Calculated properties

HSE06, corrected for spin-orbit coupling predicts that MnWO4 (space group P2/c) has a computed E_gap of 3.5 eV. When CrOCl (Pmmn) is measured, the formation enthalpy is -566.47 kJ/mol, or -1.957 eV/atom (298 K). optB86b-vdW predicts that CrOCl (space group Pmmn) has a ΔEf of -1.7 eV atom⁻¹. Measurements on Tl2Hg3S4 (C2/c) find a volume of 25.07 Å³/atom (293 K, diffraction). AM05 gives Tl2Hg3S4 (space group C2/c) a volume per atom of 27 A^3/atom. Experiment gives MgTe2O5 (Pbcn) a volume of 14.44 Å³/atom (295 K, diffraction). PBE predicts that MgTe2O5 (space group Pbcn) has a volume per atom of 15 A^3/atom. Experiment gives Ce15B8N25 (R-3c) a = 14.5, c = 21.155 Å (diffraction). revPBE+D3 gives Ce15B8N25 (space group R-3c) an a-axis lattice constant of 13.977 angstrom and a length of lattice vector c of 20.677 angstrom. Experiment gives SnSe (Pnma) a smallest direct gap of 1.07 eV (orthorhombic (GeS-type, Pnma), single crystal, 20 K, photoreflectance). G0W0@r²SCAN, plus r²SCAN's shift by spin-orbit coupling predicts that α-SnSe (geometry: r2SCAN-rVV10) has a computed smallest direct gap of 1.50 eV. r²SCANh gives Si2ON2 (space group Cmc21) a computed smallest direct gap of 6.44 eV. HSE06 predicts that alpha-Sr3(PO4)2 (space group R-3m) has a C33 of 183 GPa, a C44 of 40.4 GPa and a C66 of 40.7 GPa. optB88-vdW predicts that half-Heusler HfPdSn (space group F-43m) has a computed E_gap of 0.4 eV. In experiments on W10O29 (P2/m), the volume is 13.67 Å³/atom (diffraction). BLYP predicts that W10O29 (space group P2/m) has a volume per atom of 14 A^3/atom. When Rh (Fm-3m) is measured, the shear modulus is 147 GPa (fcc), the Young's modulus is 378 GPa (fcc, 293 K, dynamic), the Poisson's ratio is 0.26 (fcc, 293 K), the C11 is 413 GPa (single crystal) and the C12 is 194 GPa (fcc, 300 K). PBEsol gives Rh (space group Fm-3m) a G (polycrystalline average) of 174 GPa, a tensile modulus (isotropic) of 436 GPa, an isotropic Poisson ratio ν of 0.256, a C11 of 470 GPa, a C12 of 211 GPa and a C13 of 211 GPa. revTPSS gives LaPd2As2 (space group I4/mmm) a volume per atom of 19 A^3/atom. G0W0 and the Wannier-Mott model, for the lowest exciton, which may be dark or indirect gives CsSnI3 (space group Pnma) (geometry: r2SCAN-rVV10) (remark: it relaxed far from the starting structure; with the binding by the Wannier–Mott model) a computed optical band gap energy of 1.51 eV. In the lab, FeCr2O4 (Fddd) shows a band gap of 2.5 eV (single crystal, 10 K, optical conductivity onset from reflectivity). HSEsol predicts that spinel FeCr2O4 has a computed E_gap of 3.0 eV. Experimentally, Co2TiAl (Fm-3m) has a formation enthalpy of -220 kJ/mol (powder, 298 K, high-temperature direct synthesis calorimetry). BEEF-vdW, with its ensemble's spread predicts that Heusler Co2TiAl (space group Fm-3m) has a ΔEf of -0.6 eV atom⁻¹. Measurements on Cu3Au (Pm-3m) find a C11 of 190.7 GPa (single crystal) and a C12 of 138.3 GPa (fcc, single crystal, ordered). Measurements on Cu3Au (fcc, Fm-3m) find a Young's modulus of 114.74 GPa (polycrystal). revTPSS gives L12 Cu3Au (space group Pm-3m) a G (polycrystalline average) of 61.0 GPa, a tensile modulus (isotropic) of 164 GPa, an isotropic Poisson ratio ν of 0.344, a C11 of 221 GPa, a C12 of 153 GPa and a C13 of 153 GPa.